At the DFT-PBEsol level, MgZrZn intermetallic (space group P4/nmm) (remark: without LO-TO splitting) shows a top optical phonon of 237 cm⁻¹.

At the DFT (r2SCAN) level, C3Ge2Si (space group P3m1) (remark: without LO-TO splitting) shows a top optical phonon of 848 cm⁻¹.

According to DFT-PBEsol, Ag2Ba2S2Se (space group C2/m) (+3% biaxial strain parallel to (001)) (remark: without LO-TO splitting) has a top optical phonon of 219 cm⁻¹.

At the hybrid DFT (HSE06) level, ZnLi3 (space group Pm-3m) (remark: without LO-TO splitting) shows a top optical phonon of 394 cm⁻¹.

At the DFT (LDA) level, calcium oxide (CaO3) (space group Aea2) (+1.5% biaxial strain parallel to (001)) (remark: without LO-TO splitting) shows a top optical phonon of 939 cm⁻¹.

According to DFT (LDA), VF5 (space group Cc) (at 2 GPa) (remark: without LO-TO splitting) has a top optical phonon of 840 cm⁻¹.

At the DFT-PBEsol level, lanthanum copper germanide (La4Cu3Ge) (space group Pmm2) (+0.8% biaxial strain parallel to (001)) (remark: without LO-TO splitting) shows a top optical phonon of 178 cm⁻¹.

At the DFT (r2SCAN) level, TiAg2 intermetallic (space group P4/nmm) (remark: without LO-TO splitting) shows a top optical phonon of 297 cm⁻¹.

At the hybrid DFT (HSE06) level, HfNbRuZn intermetallic (space group I4/mmm) (remark: without LO-TO splitting) shows a top optical phonon of 220 cm⁻¹.

At the DFT-PBEsol level, La2Ir2Au intermetallic (space group Immm) (remark: without LO-TO splitting) shows a top optical phonon of 148 cm⁻¹.

At the DFT (r2SCAN) level, GeSe2 (space group C222_1) (remark: without LO-TO splitting) shows a top optical phonon of 295 cm⁻¹.

According to DFT-PBEsol, ordered Sc0.25Ga0.25Al0.5N (space group Cmmm) (under uniaxial strain of +0.75% in the [100] direction) (remark: without LO-TO splitting) has a top optical phonon of 732 cm⁻¹.

According to SevenNet-l3i5 (machine-learned potential), ordered In0.5Al0.5As0.75Sb0.25 (space group Cm) (remark: without LO-TO splitting) has a top optical phonon of 323 cm⁻¹.

At the DFT-PBEsol level, Rh3PdGa2 intermetallic (space group P2/m) (remark: without LO-TO splitting) shows a top optical phonon of 266 cm⁻¹.

At the PET-MAD-S 1.6 (machine-learned potential) level, ordered Zn2Se0.5S0.5Po (space group I-4) (uniaxial strain ∥ [110]: +3%, transverse dimensions constant) (remark: without LO-TO splitting) shows a top optical phonon of 259 cm⁻¹.

At the DFT (r2SCAN) level, paratellurite (TeO2) (-1% biaxial strain parallel to (110)) (remark: without LO-TO splitting) shows a top optical phonon of 778 cm⁻¹. When TeO2 (P41212) is measured, the highest zone-centre phonon is 786 cm⁻¹ (at 85 K, by Raman scattering, on a single crystal).

According to hybrid DFT (HSE06), CaPd2Sn (space group R-3m) (+3% uniaxial strain along [1-100]) (remark: without LO-TO splitting) has a top optical phonon of 218 cm⁻¹.

At the SevenNet-l3i5 (machine-learned potential) level, VPt4 intermetallic (space group I4/m) (remark: without LO-TO splitting) shows a top optical phonon of 187 cm⁻¹.

According to PET-OMAD-S (machine-learned potential), ZrNbRe2 intermetallic (space group P4/mmm) (remark: without LO-TO splitting) has a top optical phonon of 264 cm⁻¹.

According to AM05, barium gold arsenide (Ba2AuAs) (space group R-3m) (remark: without LO-TO splitting) has a top optical phonon of 126 cm⁻¹.

According to DFT (r2SCAN), rubidium rhodium telluride (RbRhTe2) (space group R-3m) (remark: without LO-TO splitting) has a top optical phonon of 193 cm⁻¹.

At the PET-OMat-S (machine-learned potential) level, CuSn5 (space group Cmmm) (remark: without LO-TO splitting) shows a top optical phonon of 161 cm⁻¹.

According to r²SCAN+D3(BJ), VTaMgO2F8 (space group Cm) (remark: without LO-TO splitting) has a top optical phonon of 1126 cm⁻¹.

At the DFT (r2SCAN) level, TiAuZnAl intermetallic (space group Pmmm) (in the TiAuZnGa lattice) (remark: without LO-TO splitting) shows a top optical phonon of 344 cm⁻¹.